Calculated properties

Experimentally, YP (Fm-3m) has a volume of 22.57 Å³/atom (diffraction). According to r2SCAN+rVV10, rock-salt yttrium phosphide has a volume per atom of 22.7 A^3/atom.
According to DFT (r2SCAN), Co2SbAsS2 (space group P21) has a volume per atom of 15.5 A^3/atom.
At the DFT (PBEsol) level, Ni2BaAs2 (space group No. 12) shows a volume per atom of 19.4 A^3/atom.
According to DFT (r2SCAN), In5P3As2 (space group No. 8) (at 2 GPa) has a volume per atom of 26.0 A^3/atom.
According to DFT-LDA, GaCdSbTe (space group No. 160) (biaxially strained by +0.75% in the (0001) plane) has a volume per atom of 30.5 A^3/atom.
At the DFT (PBEsol) level, CaAu2GeS4 (space group I222) (remark: doubtful: it relaxed to a cell whose proportions differ from the given one's by over 8%) shows a volume per atom of 22.7 A^3/atom.
According to DFT (r2SCAN), ZrAg3KSe4 (space group No. 215) (uniaxial [110] strain of +0.8%) has a volume per atom of 30.3 A^3/atom.
According to DFT (PBEsol), AlCu2Ba (space group No. 166) has a volume per atom of 22.2 A^3/atom.